Calculated properties

crystal  space group  functional  result  experiment
SrAgRhF₆  P312  r²SCAN  EFG tensor eigenvalue V_zz for Ag 4.86 ×10²¹ V/m²; Ag quadrupolar asymmetry parameter η_Q 0.00; EFG tensor eigenvalue V_zz for Sr 1.15 ×10²¹ V/m²; Sr quadrupolar asymmetry parameter η_Q 0.00; abs(C_Q) for Sr 8.47 MHz; highest Sr NQR frequency 1.41 MHz  -
ordered K₁.₅Li₀.₅ZnF₄  P3̄m1  r²SCAN  formation energy -2.81 eV per atom  -
CrSi₂  Fddd  r²SCAN  bulk modulus K 216 GPa  CrSi2 (P6222): bulk modulus = 172 GPa (single crystal)
Ba₄Bi₂O₉  P1̄  r²SCAN  electron occupation of the 2p subshell per oxygen atom 5.2; band center ε_2p − E_VBM of occupied O states -1.36 eV  -
Ti₂MoRh  P4/mmm  r²SCAN  DOS at E_F 0.82 per eV per atom  -
V₁₂Sn₃As  Pmmm  r²SCAN  nearest-neighbour spacing d(V–V) 2.31 Å; shortest V–As distance 2.62 Å; shortest V–Sn distance 2.74 Å  -
LaCuAgSi₂  I4̄m2  r²SCAN  interband contribution to ε_2 at 3 eV 14; interband contribution to ε_2 at 5 eV 8.9  -
AcZnI  P3̄m1  r²SCAN+rVV10  formation energy -1.02 eV per atom  -